Simulation summary

| formula | space group | functional | result | experiment |
|---|---|---|---|---|
| AlBiLaO6Sc | #6 | PBEsol | theoretical density 6.533 g/cc; average distance from each atom to its closest neighbor 1.999 Å; unit cell dimension a 4.890 Å; cell length b 3.501 Å; unit-cell parameter c 7.678 Å; conventional-cell β 94.04 degrees | - |
| CaSi2 | Fm-3m | PBEsol | theoretical density 2.318 g/cc; average distance from each atom to its closest neighbor 2.819 Å; unit cell dimension a 6.509 Å; minimum distance from Ca to any other atom 2.819 Å | CaSi2 (R-3m): density = 2.5 g/cm³ (298 K) |
| CaCu2Se4Sn | #121 | PBEsol | theoretical density 4.938 g/cc; average distance from each atom to its closest neighbor 2.495 Å; unit cell dimension a 6.090 Å; unit-cell parameter c 10.91 Å; average Ca-site bond length (4 nearest neighbors) 2.825 Å | - |
| NbAs | Fm-3m | LDA | theoretical density 7.987 g/cc; average distance from each atom to its closest neighbor 2.594 Å; unit cell dimension a 5.187 Å; average As-site bond length (6 nearest neighbors) 2.594 Å | NbAs (tetragonal, I41md): density = 7.93 g/cm³ |
| HfTe2 | P-3m1 | PBE+D3(BJ) | theoretical density 8.407 g/cc; average distance from each atom to its closest neighbor 2.870 Å; unit cell dimension a 3.883 Å; unit-cell parameter c 6.561 Å; average Te-site bond length (3 nearest neighbors) 2.870 Å | a = 3.951, c = 6.658 Å |